Simulation summary

formula & space group & system & functional & remark & result & experimental value \\
\hline
trigonal Al2CrHf3C2 & No. 156 & - & r2SCAN & - & spin polarisation near the Fermi level 12.58 %; largest spin moment on one atom 2.134 μB & - \\
RbInSeS & P2/m & - & SevenNet-l3i5 (machine-learned potential) & - & formation energy -0.8 eV/atom & - \\
Mg3Y3PdAuCu & P3 & - & HSE06 & - & density of states within about 0.4 eV of the Fermi level 0.644 states/eV per atom & - \\
tetragonal PdRhSc2 & No. 123 & - & MACE-MPA-0 (machine-learned potential) & - & shear modulus (Hill average) 41.79 GPa; Young's modulus (Hill average) 112.0 GPa; elastic constant C11 170.6 GPa; elastic constant C12 89.38 GPa; elastic constant C13 93.93 GPa; elastic constant C33 155.6 GPa & - \\
tetragonal Hg2GeSiP4 & No. 82 & - & HSE06 & - & computed band gap 1.6 eV & - \\
rhombohedral Ti3VC3N & No. 160 & neutral C_N center, 32-atom simulation cell, with respect to the elemental phases & PBEsol & - & formation energy 2.0 eV & - \\
trigonal ZrHfN & No. 156 & - & r2SCAN & - & density of states within about 0.4 eV of the Fermi level 0.663 states/eV per atom & - \\
Ba3V2O8 & R-3m & Zr substituting for V, 1 in 4 & DD-r2SCANH & doubtful & computed widest gap near the Fermi level 3.084 eV & undoped Ba3V2O8 (R-3m): optical gap 3.57 eV (powder, diffuse reflectance edge) \\